First-principles data

Task: estimate the MACE-MPA-0 (machine-learned potential) result for Cu6YLu [R-3m, No. 166].
Answer: volume 17.0 Å³/atom

Task: estimate the r²SCAN result for Ge9Si [I-4m2] (-1.2% biaxial strain in the (001) plane).
Answer: volume 22.1 Å³/atom

Task: estimate the CHGNet 0.3.0 (machine-learned potential) result for Ni3CoSi8 [C2/m, No. 12] ((100) biaxial strain, ε = -2%).
Answer: volume 12.9 Å³/atom

Q: What does MACE-MPA-0 (machine-learned potential) give for 4H-SiC [P63mc] (+1.5% biaxial strain in the (0001) plane)?
A: The volume is 10.9 Å³/atom.
In experiments on unstrained SiC (R3m), the volume is 10.33 Å³/atom (diffraction).